When InGaSc2O6 (Cm, #8) is calculated with TPSS, the calculated band gap is 3.52 eV.

We ran optB86b-vdW on the (001) face of Nb2W (Fmmm, #69) (film thickness 20.6 Å) and found that its calculated band gap is 0.00 eV.

We ran GLLB-SC on Ga2PAs (P3m1, #156) and found that its calculated band gap is 1.59 eV. Experiment gives Ga2PAs (alloy, F-43m) a band gap of 2.0 eV (300 K).

We ran GLLB-SC on the (110) surface of rock-salt PbSe (Fm-3m) (17.4 Å film) and found that its calculated band gap is 1.36 eV. As measured, bulk PbSe (Fm-3m) has a band gap of 0.26 eV (295 K, optical absorption edge).

When an isolated sheet of indium oxybromide (Pmmn, #59) (1L) is calculated with r²SCAN+rVV10, the calculated band gap is 2.92 eV.

When the (010) face of Ni3Sn3Bi (Cm, #8) (film thickness 10.2 Å) is calculated with PBEsol, the calculated band gap is 0.00 eV.

We ran PBEsol on the (11-20) face of In2AlAs2Sb (P3m1, #156) (film thickness 8.7 Å) and found that its calculated band gap is 0.95 eV.

We ran rev-vdW-DF2 on the (001) face of InTaS2Se2 (P21/c, #14) (film thickness 6.3 Å) and found that its calculated band gap is 0.84 eV.